Simulation summary

| Crystal | Symmetry | Functional | Result | measured |
|---|---|---|---|---|
| RhZn2Ga | P6_3/mmc, #194 | r²SCAN | L* 72; redness (a*) 5; colour coordinate b* -3; CIE 1976 a,b chroma 6 | - |
| Cs2NaSbCl6 double perovskite | - | r2SCAN+rVV10 | volume per atom 30.4 Å³/atom | - |
| Rb2TcI2Cl4 | I4/mmm | r2SCAN+rVV10 | electron effective mass 6.80 m_e | - |
| LaAlO3 | P-1 | r²SCAN | r2SCAN Eg w/o SOC 5.02 eV | LaAlO3 (R-3c): band gap 5.6 eV (single crystal, optical measurement) |
| wendwilsonite (Ca2Mg(AsO4)2·2H2O) | - | r²SCAN | shortest H–O distance 0.99 Å; shortest As–O distance 1.67 Å; shortest Mg–O distance 2.05 Å; shortest Ca–O distance 2.35 Å | - |
| Ca2PtSi2 | P4/mbm | r²SCAN | formation enthalpy -0.81 eV/atom | - |
| MnNiRuSn | F-43m, #216 | r²SCAN | number of electrons in occupied 5s states per Sn atom 1.3; band center ε_5s − EF of occupied Sn states -8.91 eV; number of electrons in occupied 5p states per Sn atom 3.0; band center ε_5p − EF of occupied Sn states -4.38 eV | - |
| MnNiAs6 | C2/m, #12 | r²SCAN | modulus of elasticity in shear 59.9 GPa; Young's modulus 134 GPa; ν 0.12; calculated density 6.27 g/cm3; bulk modulus −V(∂P/∂V) 58.6 GPa; Ranganathan–Ostoja-Starzewski anisotropy index 0.09 | - |